MACE-MPA-0 (machine-learned potential) gives orthorhombic hafnium niobium titanium oxide (HfNbTi₂O₈) (Pmmm, orthorhombic) (ε_biax = +2% in the (100) plane) a cell volume per atom of 12.0 Å³/atom.
PET-OMat-S (machine-learned potential) predicts that orthorhombic Ru-Ni compound Ru₅Ni₃ (Pmm2, orthorhombic) (ε_biax = -1.2% in the (001) plane) has a cell volume per atom of 12.6 Å³/atom.
PBE+D3(BJ) predicts that rhombohedral AgHP₂O₆ (R32, rhombohedral) has a cell volume per atom of 8.0 Å³/atom.
SevenNet-l3i5 (machine-learned potential) predicts that HfZrO4 (Pc) (+1.5% biaxial strain in the (100) plane) has a cell volume per atom of 11.8 Å³/atom.
GGA-PBE predicts that BaSr2Ta3O9 (P4/mmm) has a cell volume per atom of 13.6 Å³/atom.
GGA-PBE predicts that orthorhombic ordered Hf₀.₂₅Zr₀.₇₅O₂ (C222, orthorhombic) has a cell volume per atom of 14.5 Å³/atom.
Measurements on HfN (Fm-3m) find a volume of 11.53 Å³/atom (diffraction). PET-MAD-S 1.6 (machine-learned potential) gives zinc-blende hafnium nitride a cell volume per atom of 14.7 Å³/atom.
CHGNet 0.3.0 (machine-learned potential) gives rhombohedral ordered Mg₀.₂Zn₀.₈S (R3m, rhombohedral) (under uniaxial strain of -2.4% in the [112̄0] direction) a cell volume per atom of 20.6 Å³/atom.